First-principles data

With r2SCAN+D3(BJ), we obtain for orthorhombic C₄H₁₀N₂O₂ [Pnma, No. 62] (+1.6% (100) biaxial strain) a V/N of 9.5 A^3/atom. Experiment gives unstrained C4H10N2O2 (Pnma) a volume of 10.03 Å³/atom (293 K, diffraction).